Simulation summary

Cr2CoB2 [P4/mbm], (101) surface, 7.8 Å film | r2SCAN+rVV10 (remark: doubtful: it includes the strain energy of another functional's geometry) | surface energy 3.68 J/m2
La4Zn4Al3In [Pm] | GGA-PBEsol | bulk modulus 59 GPa
Ni10Si2SeS3 [Amm2] | r2SCAN+D3(BJ) | density of states within about 0.4 eV of the Fermi level 0.544 states/eV per atom | energy of mixing from Ni5SiSe2 and Ni5SiS2 in the I4/mmm structure -0.608 meV/atom
monoclinic Ge$_{3}$O$_{8}$Sn [C2], B$_{\mathrm{Ge}}$ (site 2 of 2), 1 out of 6 | HISS (remark: doubtful) | calculated widest gap near the Fermi level 3.096 eV
CdHgSeTe [R3m], (11-20) surface, 8.9 Å film | GGA-PBEsol | electron affinity 4.46 eV
cubic AlY$_{3}$ [Pm$\bar{3}$m], (111) face, t$_{film}$ = 10.9 Å | r2SCAN+rVV10 | density of states within about 0.2 eV of the Fermi level 1.283 states/eV per atom
tetragonal Mo$_{5}$Ta$_{2}$Ti [I4/mmm], V$_{\mathrm{Mo}}^{0}$ (next to 8 Mo), 32-atom cell, chemical potentials of the pure elements | GGA-PBEsol | formation energy 4.50 eV
tetragonal FeHf$_{2}$PtSb$_{2}$ [I$\bar{4}$2d], (110) face, t$_{film}$ = 10.9 Å | HSE | calculated smallest direct gap 0.537 eV
Hf2Cu2Ga [P4/mbm], Sn substituting for Ga, 1 in 6 | PET-OMAD-S (machine-learned potential) | substitution energy -0.12 eV
Mn2FeAs [F-43m], (110) surface, 4.0 Å film | DFT-LDA | density of states within about 0.2 eV of the Fermi level 0.850 states/eV per atom | spin polarisation near the Fermi level -10.41 % | largest spin moment on one atom 4.043 μB
orthorhombic Sc$_{3}$Te [Cmcm] | LAK | density of states within about 0.4 eV of the Fermi level 0.957 states/eV per atom
triclinic copper tungstate [P$\bar{1}$] | r2SCAN+rVV10 (remark: not the ground state) | largest spin moment on one atom 0.706 μB [measured: ordered moment = 0.67 μB (triclinic cuproscheelite, for Cu)]
monoclinic HfSSe [Cm], 2D form, number of layers: 2 | HISS+SOC | calculated band gap 1.68 eV
monoclinic Cu$_{3}$Mo$_{2}$O$_{12}$W$_{2}$Y [C2/m] | HSE | formation energy -1.71 eV/atom
monoclinic Ag$_{4}$Cu$_{5}$ [C2/m] | r2SCAN-L (remark: doubtful: it includes the strain energy of another functional's geometry) | formation energy 0.07 eV/atom
trigonal SbTe [P$\bar{3}$m1], Li$_{\mathrm{Sb}}$ (site 2 of 3), x_Li = 4.17% | HSE06+D3(BJ) | calculated gap between filled and empty levels 0.000 eV
tetragonal Cu$_{3}$Ni$_{4}$ [I4/mmm], (100) face, t$_{film}$ = 3.7 Å | HSE | magnetic moment 0.54 μB/atom
LiTaRuSi [F-43m], (110) surface, 19.1 Å film | vdW-DF-cx | work function 3.43 eV
Mg3WRh4 [I4/mmm], (100) surface, 10.9 Å film | r²SCAN | density of states within about 0.2 eV of the Fermi level 0.437 states/eV per atom
Mn5Al8 [R3m], As substituting for Al (next to 9 Al and 3 Mn), 1 in 16 | r²SCAN (remark: doubtful) | density of states within about 0.4 eV of the Fermi level 0.545 states/eV per atom | spin polarisation near the Fermi level -20.31 % | net spin moment of the cell 15.33 μB | largest spin moment on one atom 2.475 μB
monoclinic Ge$_{4}$Ni$_{3}$Pt [Pm] | GGA-PBEsol | calculated band gap 0.00 eV
MoSeTe [Pnnm], sheet, 1 layer | HSE06+D3 | cleavage energy 0.34 J/m2
hexagonal AlBBaF$_{2}$O$_{3}$ [P6$_{3}$/m] | SOGGA11 | calculated widest gap near the Fermi level 7.320 eV | calculated gap between filled and empty levels 7.320 eV [measured: AlBBaF2O3 (P-62c): optical gap = 7.52 eV (UV absorption edge)]
Pb3S2Br2 [C2/m], (110) surface, 8.0 Å film | sX-LDA | electron affinity 3.56 eV